Simulation summary

intermetallic Ag$_{5}$CuSn$_{2}$ [Pm, no. 6] / LDA (remark: doubtful: the k-mesh, or the interpolation on it, may be too coarse) / density of states within about 0.2 eV of the Fermi level: 0.259 states/eV per atom
titanium bromide TiBr$_{3}$, 2D slab, +1.5% uniaxial strain along the shortest lattice vector, other dimensions fixed / GGA-PBE / density of states within about 0.2 eV of the Fermi level: 0.530 states/eV per atom / spin polarisation near the Fermi level: 99.98 % / largest spin moment on one atom: 0.747 μB / energy relative to the unstrained cell: 0.963 meV/atom / uniaxial stress, positive in tension: 0.353 N/m
TiTaGe2 [Pmm2] / GGA-PBEsol / density of states within about 0.2 eV of the Fermi level: 0.451 states/eV per atom / mean Fermi velocity: 5.715 10⁵ m/s
rock-salt NbC [Fm-3m], on the lattice of NbN / r2SCAN+rVV10 / density of states within about 0.2 eV of the Fermi level: 0.343 states/eV per atom / mean Fermi velocity: 8.621 10⁵ m/s
Mn2STe [R-3m] / WC (remark: doubtful) / density of states within about 0.2 eV of the Fermi level: 0.246 states/eV per atom
SiGe$_{7}$ [Cm, no. 8], (010) in-plane biaxial strain of -2% / GFN1-xTB (tight binding) / density of states within about 0.2 eV of the Fermi level: 0.068 states/eV per atom / energy relative to the unstrained cell: 7.898 meV/atom / mean in-plane stress, positive in tension: -2.510 GPa
NiAs-type MoN, +1.5% uniaxial strain parallel to [1$\bar{1}$00] / PW91 / density of states within about 0.2 eV of the Fermi level: 0.466 states/eV per atom / mean Fermi velocity: 6.923 10⁵ m/s
molybdenum rhenium selenide MoReSe$_{4}$ [Cm, no. 8] / optB88-vdW / density of states within about 0.2 eV of the Fermi level: 0.482 states/eV per atom
V2O5 [I4/mmm], at 7.5 GPa / GGA-PBEsol / density of states within about 0.2 eV of the Fermi level: 0.283 states/eV per atom
intermetallic AgIn [P4/mmm, no. 123], (001) in-plane biaxial strain of +3.6% / revPBE+D3(BJ) / density of states within about 0.2 eV of the Fermi level: 0.360 states/eV per atom / mean in-plane stress, positive in tension: 2.516 GPa
molybdenum rhenium telluride MoReTe$_{4}$ [P$\bar{6}$m2, no. 187] / TPSS / density of states within about 0.2 eV of the Fermi level: 0.503 states/eV per atom / spin polarisation near the Fermi level: 38.79 % / largest spin moment on one atom: 0.673 μB
SrCo2ZrO6 [P4/mmm], at 12 GPa / WC (remark: doubtful) / density of states within about 0.2 eV of the Fermi level: 0.332 states/eV per atom
Pb$_{4}$C$_{3}$Ge [P$\bar{4}$m2, no. 115], at p = 2 GPa / r²SCAN (remark: doubtful) / density of states within about 0.2 eV of the Fermi level: 0.161 states/eV per atom
scandium ruthenium bismuth oxide Sc$_{2}$RuBiO$_{6}$ [R3, no. 146], (0001) in-plane biaxial strain of +1.5% / GGA-PBEsol / density of states within about 0.2 eV of the Fermi level: 0.493 states/eV per atom / spin polarisation near the Fermi level: -97.89 % / largest spin moment on one atom: 0.811 μB
lithium zirconium iridium boride Li$_{3}$Zr$_{2}$Ir$_{3}$B [R3m, no. 160], -0.75% uniaxial strain parallel to [0001] / GGA-PBEsol / density of states within about 0.2 eV of the Fermi level: 0.582 states/eV per atom / energy relative to the unstrained cell: 0.493 meV/atom / uniaxial stress, positive in tension: -1.442 GPa
fcc Ir [Fm-3m] / GGA-PBE / density of states within about 0.2 eV of the Fermi level: 0.951 states/eV per atom / mean Fermi velocity: 7.673 10⁵ m/s / shear modulus (Hill average): 220.9 GPa / Young's modulus (Hill average): 547.8 GPa / elastic constant C11: 585.0 GPa / elastic constant C12: 233.5 GPa; vs observed: shear modulus 210 GPa (fcc), Young's modulus 520 GPa (polycrystal, annealed), C11 580 GPa (single crystal, 300 K), C12 242 GPa (single crystal, 300 K)
intermetallic AgNiAl$_{2}$ [P$\bar{6}$m2, no. 187] / GGA-PBE (remark: doubtful) / density of states within about 0.2 eV of the Fermi level: 0.354 states/eV per atom
Si$_{5}$Ge$_{3}$Sn$_{2}$ [R3m, no. 160], (0001) in-plane biaxial strain of -1.5% / GGA-PBEsol / density of states within about 0.2 eV of the Fermi level: 0.083 states/eV per atom
intermetallic LiIn [Pm$\bar{3}$m, no. 221] / r²SCAN / density of states within about 0.2 eV of the Fermi level: 0.276 states/eV per atom / mean Fermi velocity: 12.96 10⁵ m/s / energy relative to the Fd-3m structure: 17.48 meV/atom
Cd$_{2}$AsI [R$\bar{3}$m, no. 166] / rev-vdW-DF2 / density of states within about 0.2 eV of the Fermi level: 0.244 states/eV per atom / mean Fermi velocity: 5.797 10⁵ m/s
alpha-Sn [Fd$\bar{3}$m, no. 227], -1.6% uniaxial strain parallel to [001] / PBE+D3(BJ) / density of states within about 0.2 eV of the Fermi level: 0.063 states/eV per atom / energy relative to the unstrained cell: 1.106 meV/atom / uniaxial stress, positive in tension: -0.613 GPa
intermetallic Li$_{2}$ScTaRh$_{4}$ [R$\bar{3}$m, no. 166] / GGA-PBEsol / density of states within about 0.2 eV of the Fermi level: 0.461 states/eV per atom
zirconium niobium carbide Zr$_{3}$NbC$_{4}$ [R$\bar{3}$m, no. 166] / GGA-PBE / density of states within about 0.2 eV of the Fermi level: 0.272 states/eV per atom
intermetallic MnCo$_{3}$PbGa$_{3}$ [R3, no. 146] / GGA-PBEsol (remark: doubtful) / density of states within about 0.2 eV of the Fermi level: 0.402 states/eV per atom / spin polarisation near the Fermi level: -17.50 %